{"compound": "Ga4InAgTe2S2Se4", "space_group": "P2, monoclinic", "method": "B3LYP", "calculated band gap [eV]": 1.62}
{"compound": "trigonal cesium antimony chloride", "space_group": "P-3m1, trigonal", "system": "lattice parameters set to Cs3As2Cl9 values", "experiment": "unstrained Cs3Sb2Cl9 (P-3m1): optical gap = 2.96 eV (powder, absorption edge)", "method": "HSE", "calculated band gap [eV]": 2.89}
{"compound": "Ti2Mg", "space_group": "I4/mmm", "method": "LDA+SOC", "calculated band gap [eV]": 0.00}
{"compound": "Zr2Sb", "space_group": "P4/nmm, tetragonal", "method": "TM", "calculated band gap [eV]": 0.00}
{"compound": "BeCd2Se3", "space_group": "P3m1", "method": "DFT-LDA", "calculated band gap [eV]": 0.70}
{"compound": "PtS2", "space_group": "P63mc", "experiment": "PtS2 (P-3m1): band gap = 0.95 eV (layer-type structure)", "method": "rVV10", "calculated band gap [eV]": 0.65}
{"compound": "Zr2Hf2S3Se5", "space_group": "P3m1, trigonal", "system": "+3% (0001) biaxial strain, out-of-plane dimension fixed", "method": "HSE06+D3(BJ)", "calculated band gap [eV]": 1.11}
{"compound": "In2Ag2SeS3", "space_group": "C2, monoclinic", "method": "PBEsol+D3", "calculated band gap [eV]": 0.24}
{"compound": "ZnCdSSe", "space_group": "P3m1, trigonal", "system": "-2.4% (0001) biaxial strain, out-of-plane dimension fixed", "experiment": "Cd0.5Zn0.5S0.5Se0.5 (wurtzite, P63mc): band gap = 2.43 eV (film, 300 K, optical transmission)", "method": "SCAN0", "calculated band gap [eV]": 3.21}
{"compound": "RhKSe2", "space_group": "P-3m1, trigonal", "method": "HSE", "calculated band gap [eV]": 1.81}
{"compound": "W3Mo", "space_group": "P2/m, monoclinic", "system": "lattice parameters set to TiW3 values", "method": "r²SCAN", "calculated band gap [eV]": 0.00}
{"compound": "tetragonal hafnia", "system": "(110)-plane biaxial strain: -1.5%", "experiment": "unstrained HfO2 (monoclinic, P21/c): band gap = 5.8 eV", "method": "HSE", "calculated band gap [eV]": 6.36}
{"compound": "LuAP (LuAlO3)", "space_group": "P2_1/m, monoclinic", "method": "HSE", "calculated band gap [eV]": 5.90}
{"compound": "NiV4", "space_group": "C2/m, monoclinic", "system": "(001)-plane biaxial strain: +1.5%", "method": "DFT-LDA", "calculated band gap [eV]": 0.00}
{"compound": "Mg4CdSe4Te", "space_group": "Imm2, orthorhombic", "method": "GGA-PBEsol", "calculated band gap [eV]": 1.41}
{"compound": "magnesium metavanadate (MgV2O6)", "space_group": "C2/m, monoclinic", "system": "uniaxial [100] strain of -3.6%", "method": "evGW0@r2SCAN", "remark": "doubtful: a label or description may not fit the structure that was computed", "calculated band gap [eV]": 5.50}
{"compound": "TaNbO2Br4I2", "space_group": "Cm", "system": "-0.8% uniaxial strain along [001]", "method": "vdW-DF-cx", "calculated band gap [eV]": 0.89}
{"compound": "AlIn3Ca", "space_group": "I4mm, tetragonal", "system": "external pressure of 2 GPa", "method": "GGA-PBEsol", "calculated band gap [eV]": 0.00}
{"compound": "Zn2InPN4", "space_group": "Pmn21", "method": "HISS", "calculated band gap [eV]": 3.63}
{"compound": "Ga3P2As", "space_group": "P3m1, trigonal", "system": "(0001)-plane biaxial strain: -3%", "method": "r2SCAN0", "calculated band gap [eV]": 2.52}
{"compound": "RuAsTe", "space_group": "P2_1/c, monoclinic", "method": "DD-RSH-CAM+SOC", "calculated band gap [eV]": 1.52}
{"compound": "AlGaCuZr", "space_group": "Pmmm, orthorhombic", "method": "HSE12s", "calculated band gap [eV]": 0.00}
{"compound": "Nb2CSb", "space_group": "P6_3/mmc, hexagonal", "system": "lattice parameters set to Hf2CSb values", "method": "PBEsol+DMFT", "calculated band gap [eV]": 0.00}
{"compound": "ZrLu2N2", "space_group": "R-3m, rhombohedral", "method": "HSE06+D3(BJ)", "calculated band gap [eV]": 0.00}